Computed values

LDA (VWN) predicts that MgVI4 in R-3m has a directionally averaged hole effective mass (harmonic mean) of 5.030 mₑ and a maximum local spin moment of 2.697 μ_B.

HISS predicts that Ti3NbRu4 in P4/mmm has a theoretical band gap of 0.00 eV.

PBEsol on HSE06 bands+SOC gives InGaAl2N4 in R3m an isotropic average of the electron mobility at T = 300 K of 807.5 cm2/V·s, a μ_e in the basal plane at 300 K of 755.0 cm2/V·s, an electron mobility (∥ c, 300 K) of 912.5 cm2/V·s, an isotropically averaged hole mobility (T = 300 K) of 23.05 cm2/V·s, an in-plane (ab) hole mobility at 300 K of 34.55 cm2/V·s and a hole mobility parallel to c at T = 300 K of 0.060 cm2/V·s.

DFT-r2SCAN gives Sc3ZnAl2 in P4/mmm ((110)-plane biaxial strain: +3%) a lowest Γ-point phonon frequency excluding acoustic modes (imaginary reported as negative) of 110.8 cm^-1.

OFR2 gives ZnZr2Ti in P4/mmm a mean density of states in a window of roughly ±0.2 eV centred on E_F of 1.162 states/eV per atom and a Fermi-surface average of v_F of 2.569 10⁵ m/s.

DFT-r2SCAN gives Ca3S2Te in P-3m1 a ρ of 3.309 g/cc, a mean nearest-neighbor separation of 2.933 Å, a lattice parameter a of 4.184 Å, a c lattice constant of 10.33 Å and an average distance from the Ca site to its 6 nearest neighbors of 2.969 Å.

DFT-PBEsol predicts that yttrium orthoaluminate in P3m1 has a lowest Γ-point phonon frequency excluding acoustic modes (imaginary reported as negative) of 139.2 cm^-1, an average high-frequency dielectric constant of 4.090, a direction-averaged n(0) of 2.022 and a linear birefringence (e-ray index minus o-ray index) of -0.081. In experiments on YAlO3 (Pnma), the refractive index is 1.95 and the size of the birefringence is 0.017 (single crystal, at 589 nm). In experiments on YAlO3 (orthorhombic distorted perovskite (Pbnm), Pnma), the electronic permittivity is 3.677 (single crystal, along a, 300 K, spectroscopic ellipsometry).

r2SCANh predicts that Mg3Sb2O8 in R-3m has a theoretical band gap of 2.98 eV.

DFT-r2SCAN gives La2AsBi in R-3m a mean density of states in a window of roughly ±0.2 eV centred on E_F of 0.091 states/eV per atom.

PET-OMAD-S (machine-learned potential) predicts that SiGe in P3m1 has a lowest Γ-point phonon frequency excluding acoustic modes (imaginary reported as negative) of 54.46 cm^-1.

rSCAN predicts that K2BeGeTe4 in I-4 (+3% biaxial strain in the (001) plane, other dimensions held) has an E(ε) − E(0) of 11.37 meV/atom and an average in-plane normal stress (+ tensile, − compressive) of 1.723 GPa.

MACE-MPA-0 (machine-learned potential) gives Ta5Co in Cmmm (remark: without LO-TO splitting) a maximum zone-center phonon frequency (no LO-TO splitting) of 155 cm^-1.

DFT-r2SCAN predicts that TcAgF6 in R-3 has an average volume per atom of 14.4 Å^3/atom.

DFT-PBEsol predicts that Hf2Ta3Pt in R-3m has a stiffness matrix element C33 of 320.9 GPa, a stiffness matrix element C44 of 80.06 GPa, a Voigt-Reuss-Hill Poisson ratio ν_VRH of 0.313, a longitudinal acoustic velocity (polycrystalline average) of 4.296 km s⁻¹, a polycrystalline shear wave velocity of 2.240 km s⁻¹ and a θ_D from elastic constants of 281.0 K.

HSE06+D3 predicts that CNH6F in R3m ((0001)-plane biaxial strain: +0.5%) (remark: doubtful: two programs disagree under rVV10) has a c lattice constant of 13.27 Å.

PET-OMAD-S (machine-learned potential) predicts that Sc2BiSbO8 in Cmmm has an incompressibility of 164 GPa.

DFT-r2SCAN predicts that Pb2Ti3O8 in C2/m has an effective mass of electrons of 1.43 mₑ.

WC gives KNa2P in Pmmn (+0.75% biaxial strain in the (001) plane) a theoretical min. direct gap of 0.313 eV.

r2SCAN+SOC gives Zr2InZn in P4/mmm an average volume per atom of 20.1 Å^3/atom.

DFT (LDA) predicts that Cu3Ir4Ge2 in P-3m1 (remark: doubtful: it includes the strain energy of another functional's geometry) has a formation energy of -0.05 eV per atom.

DFT-PBEsol gives SrCu2SiS4 in I-42m a formation energy of -0.93 eV per atom.

DFT-r2SCAN gives WZr3C4 in Amm2 a mean density of states in a window of roughly ±0.2 eV centred on E_F of 0.430 states/eV per atom.

BLYP predicts that Ca2InIO6 in R3 has a theoretical min. direct gap of 1.962 eV.

DFT-PBEsol predicts that RbLi2InBrCl5 in P1 has an average high-frequency dielectric constant of 2.756 and a direction-averaged n(0) of 1.660.